First-principles data

PBE run on Co3NiSi8 (Cmmm), (010) in-plane biaxial strain of -1% finished: calculated band gap = 0.00 eV
LDA run on TiPtSe4 (P2/m) (remark: doubtful: it includes the strain energy of another functional's geometry) finished: formation energy = -0.63 eV/atom
r²SCAN run on In3Al2P4Sb (Cm) finished: calculated smallest direct gap = 1.229 eV
vdW-DF-cx run on La2FeVO6 (P4/mmm) finished: density of states within about 0.2 eV of the Fermi level = 0.423 states/eV per atom, spin polarisation near the Fermi level = 9.05 %, largest spin moment on one atom = 2.772 μB
MS2 run on Cd2SSe (P-4m2), uniaxial strain ∥ [100]: -1% finished: calculated band gap = 1.00 eV
PBE run on tapiolite FeTa2O6 finished: net magnetic moment = 0.44 μB/atom
SevenNet-0 (machine-learned potential) run on IrCoNiSi6 (P3m1) finished: shear modulus (Hill average) = 10.70 GPa, Young's modulus (Hill average) = 31.45 GPa, elastic constant C11 = 180.5 GPa, elastic constant C12 = 165.7 GPa, elastic constant C13 = 160.7 GPa, elastic constant C33 = 223.2 GPa
vdW-DF-C09 run on MgAg2Sc (Fm-3m) finished: lowest optical phonon at the zone centre (negative if imaginary) = 95.93 cm⁻¹
bond-order (force field) run on Cd2SeTe (R3m) finished: volume = 30.7 Å³/atom
LDA run on Ag2In (P63/mmc) finished: density of states within about 0.2 eV of the Fermi level = 0.265 states/eV per atom
r²SCAN run on Al5Co2MnPtNi (Pm) finished: net magnetic moment = 0.32 μB/atom
PBE+D3(BJ) run on Sn2SSe2Te (P3m1), (0001) in-plane biaxial strain of +1% finished: strain normal to the (0001) plane = -1.174 %
optB88-vdW run on Pd2Ni5 (Immm) finished: density of states within about 0.2 eV of the Fermi level = 1.666 states/eV per atom, spin polarisation near the Fermi level = -79.54 %, largest spin moment on one atom = 0.737 μB
PET-OMat-S (machine-learned potential) run on CoNiSi4 (R-3m), (0001) in-plane biaxial strain of -2% finished: energy relative to the unstrained cell = 7.714 meV/atom, mean in-plane stress, positive in tension = -4.825 GPa
PBEsol run on Y2GeSiO7 (C2/m), C2/m order with 0% unlike pairs finished: volume = 13.5 Å³/atom
PBEsol run on Cd4S2TeSe (P-4m2) finished: lattice constant a = 4.296 Å, lattice constant c = 24.12 Å, density = 5.373 g/cm³, mean distance to the nearest neighbour = 2.590 Å
PBEsol run on Li2PbSrH6 (P4/mmm) finished: density = 4.988 g/cm³, mean distance to the nearest neighbour = 2.016 Å, lattice constant a = 3.747 Å, lattice constant c = 7.463 Å, mean distance from the Pb site to its 12 nearest neighbours = 2.664 Å
r²SCAN run on InGaSSe, 2D form, strained +0.5% along both in-plane axes finished: calculated smallest direct gap = 2.144 eV
MACE-MPA-0 (machine-learned potential) run on Ca2CuO3 (Immm) finished: formation energy = -2.31 eV/atom
PBE run on ScN (P63/mmc), started as NiAs type finished: volume = 11.9 Å³/atom; vs measured: ScN (Fm-3m): volume 11.39 Å³/atom (diffraction)
r²SCAN run on LaLuSc2O6 (P4/mmm) finished: density = 6.405 g/cm³, mean distance to the nearest neighbour = 2.163 Å, lattice constant a = 4.018 Å, lattice constant c = 8.028 Å, mean distance from the Lu site to its 12 nearest neighbours = 2.809 Å
MACE-MPA-0 (machine-learned potential) run on ThCr2Si2-type BaNi2As2, uniaxial strain ∥ [110]: +1.2% finished: energy relative to the unstrained cell = 0.365 meV/atom, uniaxial stress, positive in tension = 0.485 GPa
rVV10 run on hexagonal GeSb4Te7 (P-3m1), -1% biaxial strain in the (0001) plane finished: strain normal to the (0001) plane = 1.087 %
PBEsol run on InGaAlSb3 (Imm2), uniaxial strain ∥ [001]: +0.5% (remark: without LO-TO splitting) finished: highest zone-center phonon frequency = 315 cm-1